Calculated properties

PBEsol run on hexagonal NbCrN2 (No. 187), on the lattice of NbVN2 finished: density of states within about 0.2 eV of the Fermi level = 0.662 states/eV per atom, mean Fermi velocity = 2.229 10⁵ m/s, spin polarisation near the Fermi level = 46.90 %, largest spin moment on one atom = 0.593 μB
PET-OMat-S (machine-learned potential) run on orthorhombic SiGe3O8 (No. 71) finished: volume = 9.3 Å³/atom
PBE+U run on trigonal LiMnTiF6 (No. 150) finished: formation energy = -3.32 eV/atom
PBE run on monoclinic Ga2AlP2Sb (No. 8) finished: calculated band gap = 0.76 eV
rVV10 run on h-BN (P63/mmc), -2.4% biaxial strain in the (0001) plane finished: volume = 8.7 Å³/atom [experiment: unstrained BN (P63/mmc): volume 9.04 Å³/atom (diffraction)]
CHGNet 0.3.0 (machine-learned potential) run on tetragonal Pb2SnTiO6 (No. 123), at 3 GPa finished: volume = 13.1 Å³/atom
GFN1-xTB (tight binding) run on SnSi3 (P-4m2), on the lattice of Si3Ge (remark: without LO-TO splitting) finished: highest zone-center phonon = 521 cm-1
MACE-MPA-0 (machine-learned potential) run on In3Ag5O4 (C2/m) finished: formation energy = -0.33 eV/atom